First-principles data

Q: What does r2SCAN+rVV10 give for hexagonal WS2 (under biaxial strain of -1.5% in the (0001) plane)?
A: The hole mass (harmonic mean over directions) is 0.720 m_e, the energy relative to the unstrained cell is 8.159 meV/atom and the mean in-plane stress, positive in tension is -4.923 GPa.
As measured, WS2 (single layer, P63/mmc) has a hole mass of 0.4 m_e (monolayer, film, 110 K, ARPES).

Q: What does GGA-PBEsol give for MgPbLi2AsPO8 (P3, no. 143) (remark: doubtful)?
A: The hole mass (harmonic mean over directions) is 3.663 m_e.

Task: estimate the GGA-PBE result for Ta3NaO8 (Pmmn, no. 59) (uniaxially strained by +2.4% along [010]) (remark: doubtful).
Answer: hole mass (harmonic mean over directions) 2.648 m_e

Task: estimate the WC result for CdZnSSe (R3m, no. 160).
Answer: hole mass (harmonic mean over directions) 0.234 m_e

Q: What does GGA-PBEsol give for InI (Cmcm, no. 63)?
A: The hole mass (harmonic mean over directions) is 0.189 m_e.

Q: What does rSCAN give for ZrSiC2 (P3m1, no. 156) (ordered P3m1 structure with 38% unlike-atom pairs)?
A: The hole mass (harmonic mean over directions) is 0.298 m_e.

Task: estimate the PBEsol+D3 result for Ga4SeS3 (P3m1, no. 156).
Answer: hole mass (harmonic mean over directions) 0.320 m_e

Task: estimate the mBJ result for Al4GaAs5 (Cm, no. 8) (uniaxially strained by -1% along [001]).
Answer: hole mass (harmonic mean over directions) 0.309 m_e

Q: What does revPBE+D3 give for NaInO2 (R-3m) (+2.4% biaxial strain in the (0001) plane) (remark: doubtful)?
A: The hole mass (harmonic mean over directions) is 3.323 m_e.

Q: What does r²SCAN give for Al3P2As (Imm2, no. 44)?
A: The hole mass (harmonic mean over directions) is 0.334 m_e.

Q: What does GGA-PBEsol give for TiSiN2O (Cc) (at 8 GPa) (remark: doubtful)?
A: The hole mass (harmonic mean over directions) is 2.598 m_e.

Q: What does GGA-PBEsol give for ZrHf3O8 (I-42m, no. 121) (remark: doubtful)?
A: The hole mass (harmonic mean over directions) is 1.229 m_e.

Q: What does PBE+D3(BJ) give for AuBaTeF (P4/nmm, no. 129)?
A: The hole mass (harmonic mean over directions) is 0.404 m_e.

Task: estimate the optB88-vdW result for B4N3P (Cm) (-1.5% biaxial strain in the (001) plane).
Answer: hole mass (harmonic mean over directions) 0.345 m_e

Task: estimate the DFT-LDA result for TiGe3O6 (P4/mmm, no. 123) (remark: doubtful).
Answer: hole mass (harmonic mean over directions) 0.390 m_e

Q: What does LAK give for Si2C3 (I-4m2, no. 119)?
A: The hole mass (harmonic mean over directions) is 0.568 m_e.

Task: estimate the r2SCAN+D4 result for AlBN2 (R3).
Answer: hole mass (harmonic mean over directions) 1.435 m_e

Q: What does r2SCAN+rVV10 give for ZnCdS2 (Ima2, no. 46) (under biaxial strain of -1.5% in the (100) plane)?
A: The hole mass (harmonic mean over directions) is 0.425 m_e.

Task: estimate the r²SCAN result for GaAlAg2Se4 (I-4, no. 82).
Answer: hole mass (harmonic mean over directions) 0.378 m_e, shear modulus (Hill average) 17.39 GPa, Young's modulus (Hill average) 47.45 GPa, elastic constant C11 77.46 GPa and elastic constant C12 50.61 GPa

Q: What does mBJ give for Ge2ZrTiO6 (Pmm2, no. 25)?
A: The hole mass (harmonic mean over directions) is 0.930 m_e.

Q: What does GGA-PBE give for Ga2MgS2Se2 (C2, no. 5)?
A: The hole mass (harmonic mean over directions) is 0.544 m_e.

Task: estimate the RPBE result for LiNbO3-type MgSiO3 (under biaxial strain of +2.4% in the (0001) plane).
Answer: hole mass (harmonic mean over directions) 1.931 m_e

Q: What does GGA-PBEsol give for HfLi8O6 (R-3, no. 148) (under biaxial strain of +3.6% in the (0001) plane)?
A: The hole mass (harmonic mean over directions) is 1.248 m_e, the energy relative to the unstrained cell is 12.83 meV/atom and the mean in-plane stress, positive in tension is 6.597 GPa.

Q: What does DFT-LDA give for ScLiAs2O7 (C2, no. 5) (remark: doubtful)?
A: The hole mass (harmonic mean over directions) is 3.485 m_e.

Task: estimate the PBEsol+D3(BJ) result for Sn3As4 (P-43m).
Answer: hole mass (harmonic mean over directions) 0.315 m_e, shear modulus (Hill average) 25.31 GPa, Young's modulus (Hill average) 64.56 GPa, elastic constant C11 70.40 GPa and elastic constant C12 36.69 GPa

Q: What does GGA-PBEsol give for Cs4InNbBr12 (R-3m) (-0.8% uniaxial strain along [11-20]) (remark: doubtful)?
A: The hole mass (harmonic mean over directions) is 2.176 m_e.

Task: estimate the GGA-PBEsol result for Y5GaN6 (P-6m2).
Answer: hole mass (harmonic mean over directions) 0.304 m_e, shear modulus (Hill average) 43.75 GPa, Young's modulus (Hill average) 118.6 GPa and Poisson's ratio (Hill average) 0.356

Task: estimate the PBE+D3 result for matlockite-type BaFBr (P4/nmm, no. 129).
Answer: hole mass (harmonic mean over directions) 1.127 m_e

Task: estimate the r²SCAN result for Hf3Si3N8 (C2, no. 5) (remark: doubtful).
Answer: hole mass (harmonic mean over directions) 3.542 m_e

Q: What does GGA-PBE give for Pb2ScSbO6 (P4/mmm, no. 123)?
A: The hole mass (harmonic mean over directions) is 0.610 m_e.

Task: estimate the GGA-PBEsol result for GaYInScN4 (P2/m, no. 10) (uniaxially strained by -1.6% along [100]) (remark: doubtful: the gap is so narrow that the bands may be inverted).
Answer: hole mass (harmonic mean over directions) 0.521 m_e

Task: estimate the TPSS result for InGaAl4N6 (Cm) (-3% biaxial strain in the (010) plane).
Answer: hole mass (harmonic mean over directions) 0.603 m_e